{"formula": "Ta3W2Ru5", "sg": "No. 10", "case": "at 16 GPa", "xc": "WC", "DOS within ~0.2 eV of E_F [states/eV per atom]": 0.598}
{"formula": "TiTaSiGe", "sg": "Pmmm", "case": "+1% uniaxial strain along [100]", "xc": "PBE", "a-axis length [angstrom]": 3.651, "b [angstrom]": 4.658, "c-axis length [angstrom]": 7.530, "density [g/cm³]": 8.545, "⟨d_NN⟩ [angstrom]": 2.608, "shortest center-to-vertex distance in the Ge coordination polyhedron [angstrom]": 2.591}
{"formula": "cubic indium phosphide", "sg": "No. 216", "xc": "r2SCAN", "hole effective mass (harmonic mean over directions) [m0]": 0.167, "measured": "hole mass = 0.64 m_e"}
{"formula": "Sr3CrN3", "sg": "No. 176", "xc": "PBE+rVV10L", "DOS within ~0.4 eV of E_F [states/eV per atom]": 0.272}
{"formula": "Sr2CdReO6", "sg": "No. 225", "xc": "PBE", "heat of formation [eV/atom]": -2.0}
{"formula": "SnSiO4", "sg": "C2/c", "xc": "PBEsol", "CBM effective mass [m0]": 0.50}
{"formula": "half-Heusler ScPdSb", "sg": "F-43m", "xc": "GW (G₀W₀@PBE)", "calculated band gap [eV]": 0.5, "measured": "band gap = 0.23 eV"}
{"formula": "AlCu", "sg": "No. 187", "case": "+1% uniaxial strain along [1-100]", "xc": "PET-MAD-S 1.6 (machine-learned potential)", "energy relative to the unstrained structure [meV per atom]": 0.484, "stress along the uniaxial loading direction (positive for tension) [GPa]": 1.229}
{"formula": "CsKNiF6", "sg": "F-43m", "xc": "PBE", "average volume per atom [Å3/atom]": 19}
{"formula": "Ca2FeMoBi4", "sg": "P-4m2", "case": "at 6 GPa", "xc": "r2SCAN", "total magnetic moment per atom [μB per atom]": 0.4}
{"formula": "TeMoN2Br2", "sg": "P-6m2", "xc": "LAK", "remark": "doubtful", "DOS within ~0.2 eV of E_F [states/eV per atom]": 0.297, "maximum local spin moment [μ_B]": 0.696}
{"formula": "Be3CdO4", "sg": "I-42m", "xc": "HSE06@PBE", "calculated E_g^dir [eV]": 4.644}
{"formula": "ordered W0.5Mo0.5SSe", "sg": "No. 156", "xc": "PBE+D3(BJ)", "average volume per atom [Å3/atom]": 19}
{"formula": "CaPd2As2", "sg": "I4/mmm", "xc": "LDA", "DOS within ~0.2 eV of E_F [states/eV per atom]": 0.396}
{"formula": "MnZnGeO4", "sg": "No. 62", "xc": "r2SCAN", "calculated band gap on the k-point mesh, which may exceed the true gap (0 if below 0.1 eV) [eV]": 1.00}
{"formula": "Mg2TlInI8", "sg": "No. 65", "xc": "SevenNet-0 (machine-learned potential)", "remark": "without LO-TO splitting", "maximum zone-center phonon frequency (no LO-TO splitting) [cm-1]": 215}
{"formula": "ordered Ga0.75Al0.25N", "sg": "No. 6", "case": "-1% biaxial strain in the (001) plane", "xc": "PBE", "a-axis length [angstrom]": 5.142, "b [angstrom]": 3.163, "c-axis length [angstrom]": 5.566, "density [g/cm³]": 5.359, "⟨d_NN⟩ [angstrom]": 1.926, "shortest center-to-vertex distance in the Al coordination polyhedron [angstrom]": 1.898}
{"formula": "ordered Na0.25Li1.75O", "sg": "No. 8", "case": "+1% biaxial strain in the (010) plane", "xc": "WC", "CBM effective mass [m0]": 0.64}
{"formula": "ordered Ge0.25Si0.75", "sg": "No. 115", "case": "+1.5% biaxial strain in the (100) plane", "xc": "PBE", "energy relative to the unstrained structure [meV per atom]": 5.476, "average in-plane stress (σ_xx + σ_yy)/2 (tensile > 0) [GPa]": 2.710}
{"formula": "WMo3S6Se2", "sg": "Pm", "case": "+1% uniaxial strain along [010], other dimensions held", "xc": "PBE+D3(BJ)", "calculated band gap [eV]": 0.7}
{"formula": "TiTaRuCo", "sg": "No. 99", "xc": "LDA", "remark": "doubtful", "average volume per atom [Å3/atom]": 14}
{"formula": "moschelite (mercurous iodide)", "case": "at 2 GPa", "xc": "LDA (VWN)", "CBM effective mass [m0]": 0.16}
{"formula": "ordered In0.4Al0.6As0.8Sb0.2", "sg": "No. 8", "case": "on the lattice of Ga2Al3As4Sb", "xc": "PBE0", "calculated E_g^dir [eV]": 2.263}
{"formula": "Hf3ZrO8", "sg": "P-42m", "case": "+1% uniaxial strain along [001], other dimensions held", "xc": "PBE", "remark": "doubtful", "hole effective mass (harmonic mean over directions) [m0]": 1.299}